Compound  Space group  Case  Theory  Remark  Result  experimental value
Sr2HfSnO6  C2/m, #12  at 1.5 GPa  optB88-vdW  -  computed band gap 3.98 eV  -
SnS  Imm2, #44  -2.4% biaxial strain in the (010) plane  optB88-vdW  -  highest zone-centre vibration of the computed cell 107.1 cm⁻¹; energy relative to the unstrained cell 14.57 meV/atom; mean in-plane stress, positive in tension -4.033 GPa  -
Mg3BiH3  Pm-3m, #221  -  PET-MAD-S 1.6 (machine-learned potential)  -  shear modulus (Hill average) 21.71 GPa; Young's modulus (Hill average) 55.26 GPa; elastic constant C11 80.61 GPa; elastic constant C12 20.43 GPa; elastic constant C44 17.41 GPa; Poisson's ratio (Hill average) 0.273  -
rutile GeO2  P42/mnm, #136  -  AM05  -  volume 9.4 Å³ per atom  volume 9.26 Å³/atom (diffraction)
1T-HfS2  P-3m1, #164  -  vdW-DF2  without LO-TO splitting  highest zone-center phonon frequency 317 cm⁻¹  highest zone-centre phonon 336 cm⁻¹ (single crystal, Raman scattering)
Ti2AgAl  P4/mmm, #123  -  PET-OMat-S (machine-learned potential)  -  bulk modulus 107 GPa  -
PbSiO4  P21, #4  -  DFT-PBE  -  formation energy -1.69 eV per atom  -
Zr2MnSi4  Cmcm, #63  -  DFT-PBE  -  volume 16.2 Å³ per atom  -